compound; symmetry; method; result; experimental value
LaAuIn5; P4/mmm; HSE06 hybrid DFT; "elastic stiffness c33 104.9 GPa; elastic stiffness c44 20.06 GPa; ν_VRH 0.306; aggregate compressional wave velocity VP 3.364 km s⁻¹; transverse elastic wave velocity in the polycrystal 1.777 km s⁻¹; θD from the mean sound velocity 200.7 K"; -
ZnAlGaSe4; I-4; DFT (PBEsol); "elastic stiffness c33 67.41 GPa; elastic stiffness c44 36.10 GPa; maximum phonon frequency at Γ (simulation cell) 366.1 cm-1; formation energy referenced to the I-4 phases of ZnAl2Se4 and ZnGa2Se4 1.644 meV/atom; ν_VRH 0.248; aggregate compressional wave velocity VP 3.993 km s⁻¹"; -
MgY2B6; P6/mmm; DFT (PBEsol); "elastic stiffness c33 331.1 GPa; elastic stiffness c44 132.6 GPa; ν_VRH 0.157; aggregate compressional wave velocity VP 9.000 km s⁻¹; transverse elastic wave velocity in the polycrystal 5.744 km s⁻¹; θD from the mean sound velocity 841.2 K"; -
CaSc2Rh3; P4/mmm; DFT (PBEsol); "elastic stiffness c33 177.3 GPa; elastic stiffness c44 47.32 GPa; ν_VRH 0.314; aggregate compressional wave velocity VP 5.063 km s⁻¹; transverse elastic wave velocity in the polycrystal 2.638 km s⁻¹; θD from the mean sound velocity 341.0 K"; -
Mo2CrMn3; R-3m; DFT (PBEsol); "elastic stiffness c33 463.7 GPa; elastic stiffness c44 102.8 GPa; ν_VRH 0.341; aggregate compressional wave velocity VP 6.876 km s⁻¹; transverse elastic wave velocity in the polycrystal 3.377 km s⁻¹; θD from the mean sound velocity 491.1 K"; -
HfTiCu; P4/nmm; HSE06 hybrid DFT; "elastic stiffness c33 171.0 GPa; elastic stiffness c44 71.65 GPa; ν_VRH 0.292; aggregate compressional wave velocity VP 4.660 km s⁻¹; transverse elastic wave velocity in the polycrystal 2.525 km s⁻¹; θD from the mean sound velocity 325.7 K"; -
ZrRhAuZn; I-4m2; DFT (PBEsol); "elastic stiffness c33 268.0 GPa; elastic stiffness c44 58.25 GPa; intraband plasma energy for polarisation parallel to the basal plane 1.895 eV; orientation-averaged ρλ product 57.51 10⁻¹⁶ Ω m²; in-plane ρ0 × λ (⊥ c) 54.70 10⁻¹⁶ Ω m²; ν_VRH 0.384"; -
RbKCu2Se2; P-3m1; optPBE-vdW; "elastic stiffness c33 44.90 GPa; elastic stiffness c44 16.54 GPa; ν_VRH 0.237; aggregate compressional wave velocity VP 3.840 km s⁻¹; transverse elastic wave velocity in the polycrystal 2.255 km s⁻¹; θD from the mean sound velocity 250.9 K"; -
BaMgAgGe2; I-4m2; DFT (PBEsol); "elastic stiffness c33 93.67 GPa; elastic stiffness c44 50.04 GPa; unscreened plasma energy averaged over polarisation directions 4.059 eV; intraband plasma energy for polarisation parallel to the basal plane 4.185 eV; c-axis Drude plasma frequency 3.795 eV; orientation-averaged ρλ product 22.01 10⁻¹⁶ Ω m²"; -
Zr3PtRh2Zn3; P-62m; r2SCAN meta-GGA; "elastic stiffness c33 177.3 GPa; elastic stiffness c44 59.99 GPa; ν_VRH 0.370; aggregate compressional wave velocity VP 4.762 km s⁻¹; transverse elastic wave velocity in the polycrystal 2.163 km s⁻¹; θD from the mean sound velocity 282.5 K"; -
Sc3ZnAl3Si2; P-62m; DFT (PBEsol); "elastic stiffness c33 167.2 GPa; elastic stiffness c44 79.45 GPa; ν_VRH 0.238; aggregate compressional wave velocity VP 7.083 km s⁻¹; transverse elastic wave velocity in the polycrystal 4.156 km s⁻¹; θD from the mean sound velocity 535.1 K"; -
MgAl2Se4; I-42m; DFT (PBEsol); "elastic stiffness c33 47.91 GPa; elastic stiffness c44 20.07 GPa; ν_VRH 0.299"; -
In2Ga4P3Bi3; P3m1; DFT (PBEsol); "elastic stiffness c33 97.01 GPa; elastic stiffness c44 19.45 GPa; ν_VRH 0.317; aggregate compressional wave velocity VP 3.600 km s⁻¹; transverse elastic wave velocity in the polycrystal 1.865 km s⁻¹; θD from the mean sound velocity 206.2 K"; -
TiNbCN; P4mm; DFT (PBEsol); "elastic stiffness c33 682.9 GPa; elastic stiffness c44 158.5 GPa; ν_VRH 0.236; aggregate compressional wave velocity VP 9.139 km s⁻¹; transverse elastic wave velocity in the polycrystal 5.372 km s⁻¹; θD from the mean sound velocity 816.6 K"; TiNbCN (alloy, Fm-3m): Poisson's ratio = 0.22 (sound velocity)
Hf2CoZnGe2; P3m1; DFT (PBEsol); "elastic stiffness c33 197.5 GPa; elastic stiffness c44 90.71 GPa; unscreened plasma energy averaged over polarisation directions 2.637 eV; intraband plasma energy for polarisation parallel to the basal plane 2.817 eV; c-axis Drude plasma frequency 2.235 eV; orientation-averaged ρλ product 19.56 10⁻¹⁶ Ω m²"; -
V3C2; R-3c; HSE06 hybrid DFT; "elastic stiffness c33 517.3 GPa; elastic stiffness c44 143.7 GPa; ν_VRH 0.305; aggregate compressional wave velocity VP 8.910 km s⁻¹; transverse elastic wave velocity in the polycrystal 4.718 km s⁻¹; θD from the mean sound velocity 730.6 K"; -
NbPd6Zn; P4/mmm; DFT (PBEsol); "elastic stiffness c33 260.6 GPa; elastic stiffness c44 112.7 GPa; ν_VRH 0.321; aggregate compressional wave velocity VP 5.228 km s⁻¹; transverse elastic wave velocity in the polycrystal 2.685 km s⁻¹; θD from the mean sound velocity 366.4 K"; -
WCu4; I4/m; DFT (PBEsol); "elastic stiffness c33 274.6 GPa; elastic stiffness c44 70.82 GPa; unscreened plasma energy averaged over polarisation directions 3.329 eV; intraband plasma energy for polarisation parallel to the basal plane 3.355 eV; c-axis Drude plasma frequency 3.276 eV; orientation-averaged ρλ product 13.00 10⁻¹⁶ Ω m²"; -
Mg3Y2La; P4/mmm; DFT (PBEsol); "elastic stiffness c33 51.52 GPa; elastic stiffness c44 39.87 GPa; ν_VRH 0.277"; -
SrAl2Sb2; R-3m; DFT (PBEsol); "elastic stiffness c33 68.00 GPa; elastic stiffness c44 28.55 GPa; ν_VRH 0.260; aggregate compressional wave velocity VP 4.344 km s⁻¹; transverse elastic wave velocity in the polycrystal 2.474 km s⁻¹; θD from the mean sound velocity 264.8 K"; -
Ca4N2HCl; R-3m; PBE0; "elastic stiffness c33 92.24 GPa; elastic stiffness c44 30.87 GPa; ν_VRH 0.217; aggregate compressional wave velocity VP 6.489 km s⁻¹; transverse elastic wave velocity in the polycrystal 3.900 km s⁻¹; θD from the mean sound velocity 494.3 K"; -
Rb2Mg2AsSb; P4mm; N12; "elastic stiffness c33 22.83 GPa; elastic stiffness c44 10.33 GPa; ν_VRH 0.199; aggregate compressional wave velocity VP 3.230 km s⁻¹; transverse elastic wave velocity in the polycrystal 1.980 km s⁻¹; θD from the mean sound velocity 207.7 K"; -
Y6NbS12; R-3; DFT (PBEsol); "elastic stiffness c33 104.5 GPa; elastic stiffness c44 13.11 GPa; ν_VRH 0.415; aggregate compressional wave velocity VP 4.719 km s⁻¹; transverse elastic wave velocity in the polycrystal 1.802 km s⁻¹; θD from the mean sound velocity 215.4 K"; -
ZrSn2S6; R-3; rVV10; "elastic stiffness c33 32.96 GPa; elastic stiffness c44 8.60 GPa; ν_VRH 0.280"; -